DFT results

Calculations on cubic LuCu4Au (F-43m) with mBEEF yield a volume of 14.1 Å³ per atom.
With PET-OMat-S (machine-learned potential), we obtain for trigonal TiHg2Cu3 (P-3m1) a volume of 15.9 Å³ per atom.
Calculations on cubic MnZn12 (Im-3) with GGA-PBEsol yield a volume of 14.3 Å³ per atom.
When unstrained CaSO4 (Cmcm) is measured, the volume is 12.72 Å³/atom (diffraction). Calculations on anhydrite (CaSO4) (Cmcm) (-0.8% uniaxial strain along [100]) with LDA yield a volume of 12.1 Å³ per atom.
With r²SCAN, we obtain for trigonal Y3PdHg2 (P-3m1) a volume of 24.0 Å³ per atom.
Measurements on SiP (Cmc21) at ambient pressure find a volume of 20.64 Å³/atom (293 K, diffraction). With r²SCAN+D3(BJ), we obtain for rhombohedral silicon phosphide (R-3m) (P = 3 GPa) a volume of 18.9 Å³ per atom.
With GGA-PBEsol, we obtain for tetragonal Sr2HfS4 (I4/mmm) a volume of 25.1 Å³ per atom.
As measured, TiPt3 (Pm-3m) has a volume of 14.80 Å³/atom (diffraction). With MEAM (force field), we obtain for L12 TiPt3 (Pm-3m) a volume of 15.3 Å³ per atom.
Calculations on tetragonal CsSn4Bi3 (P4/mmm) with GGA-PBEsol yield a volume of 36.3 Å³ per atom.
As measured, unstrained MoTe2 (P63/mmc) has a volume of 24.96 Å³/atom (diffraction). Calculations on 3R-molybdenum ditelluride (under biaxial strain of +1.5% in the (0001) plane) with LDA yield a volume of 24.6 Å³ per atom.
With r²SCAN, we obtain for monoclinic InAl3N3As (Pm) a volume of 14.1 Å³ per atom.
With r²SCAN+D3(BJ), we obtain for monoclinic Sr2ZnPAs (P21/m) a volume of 27.2 Å³ per atom.